DFT-r2SCAN predicts that PtCuLa2O6 (C2/m, monoclinic) has a cell volume per atom of 12.6 A^3/atom.
r2SCAN+U+rVV10 gives Rb2KMnCl6 (P21/c) a cell volume per atom of 29.0 A^3/atom.
DFT-r2SCAN gives U2Na2SiO8F2 (I4_1/amd, tetragonal) a cell volume per atom of 14.9 A^3/atom. Measurements on U2Na2SiO8F2 (I41/amd) find a volume of 14.85 Å³/atom (diffraction).
DFT-r2SCAN predicts that RuCu2Pb2Sr2O8Cl (P4/mmm, tetragonal) has a cell volume per atom of 14.4 A^3/atom.
DFT-r2SCAN gives In2Cu2TeS3 (C2, monoclinic) a cell volume per atom of 23.2 A^3/atom.
DFT-r2SCAN predicts that TiAgS2 (R-3m, rhombohedral) has a cell volume per atom of 19.2 A^3/atom.
r2SCAN+rVV10 gives C10H11N3O2S (Cc) a cell volume per atom of 9.7 A^3/atom.
DFT-r2SCAN gives Al2Pd (Fm-3m, cubic) a cell volume per atom of 17.1 A^3/atom.
DFT-r2SCAN predicts that Al2ZnPd4Y (R-3m, rhombohedral) has a cell volume per atom of 16.6 A^3/atom.
DFT-r2SCAN gives AuSc3O6 (P-1) a cell volume per atom of 11.5 A^3/atom.
r2SCAN+rVV10 predicts that NpCs2O2Br4 (C2/m, monoclinic) has a cell volume per atom of 31.6 A^3/atom.
r2SCAN+rVV10 predicts that BaK2SbF (P4/mmm, tetragonal) has a cell volume per atom of 29.8 A^3/atom.